Within GFN1-xTB (tight binding), PbSi4C5 (R3m) (-3.6% biaxial strain in the (0001) plane) is found to have a hole mass (harmonic mean over directions) of 1.520 m_e, an energy relative to the unstrained cell of 46.22 meV/atom and a mean in-plane stress, positive in tension of -17.62 GPa.
Sn2ZnO3 (C2/m) (+2% biaxial strain in the (001) plane) was studied in DFT (PBEsol), where its energy relative to the unstrained cell equals 5.900 meV/atom and its mean in-plane stress, positive in tension equals 3.006 GPa.
InAl4P5 (R3m) (-0.5% uniaxial strain along [0001]) was studied in DFT (PBE), where its mean electron mass equals 0.34 m_e.
Ba2InNbO6 (Amm2) was studied in revPBE (remark: doubtful: it includes the strain energy of another functional's geometry), where its energy of formation equals -2.42 eV/atom.
ZrTi2Zn2Sn2 (Fmmm, orthorhombic) (-1% biaxial strain in the (010) plane) was studied in PET-OMAD-S (machine-learned potential), where its volume equals 17.6 Å³/atom.
HfZr2Ti3N6 (P3m1) (-0.5% biaxial strain in the (11-20) plane) was studied in DFT (PBE), where its strain normal to the (11-20) plane equals 0.341 %.
Within DFT (PBEsol), Cs2PbO3 (Cmcm) is found to have an energy of formation of -1.26 eV/atom.
Within PET-OMAD-S (machine-learned potential), TiSiC2 (R3m, rhombohedral) (+0.8% uniaxial strain along [0001]) is found to have a lowest optical phonon at the zone centre (negative if imaginary) of 159.4 cm⁻¹.
Te6O11Br2 (Cmcm, orthorhombic) was studied in MACE-MPA-0 (machine-learned potential), where its volume equals 18.4 Å³/atom. When it is measured, the volume is 16.93 Å³/atom (diffraction).
Mo3ReS8 (P-6m2, hexagonal) was studied in WC (remark: doubtful: it includes the strain energy of another functional's geometry), where its energy of formation equals -0.89 eV/atom.
WCrSi4 (Cmmm) (+0.8% biaxial strain in the (001) plane) was studied in DFT-LDA (remark: doubtful), where its energy relative to the unstrained cell equals 2.720 meV/atom.
Within PET-OMat-S (machine-learned potential), MgSn2ZnTe4 (Pm, monoclinic) (at 3 GPa) is found to have a volume of 31.2 Å³/atom.